Computed values

According to HSE06+D3(BJ), tellurium disulfide (TeS2) in P-3m1 (-1.5% biaxial strain in the (0001) plane) has a theoretical smallest direct gap of 0.917 eV.
At the LDA level, Ga3BP4 in P-4m2 (+0.75% biaxial strain in the (001) plane) shows a volume per atom of 17.8 A^3/atom.
At the r2SCAN level, L10 iron platinum in P4/mmm (+1% uniaxial strain along [100]) shows an electronic density of states near the Fermi level (within about 0.2 eV) of 0.629 states/eV per atom, an average Fermi velocity of 5.247 10⁵ m/s, an electron spin polarization in an energy window around EF of -57.70 %, a max. atomic spin moment ms of 3.305 μ_B, an E_strain of 1.420 meV/atom and a uniaxial stress (tension positive) of 2.978 GPa. When FePt (P4/mmm) is measured, the ordered moment is 2.8 μB (for Fe, by neutron diffraction, on a bulk sample).
According to r2SCAN+rVV10, Sc6Ni2RuIr3 in C2/m has an E_f of -0.85 eV per atom.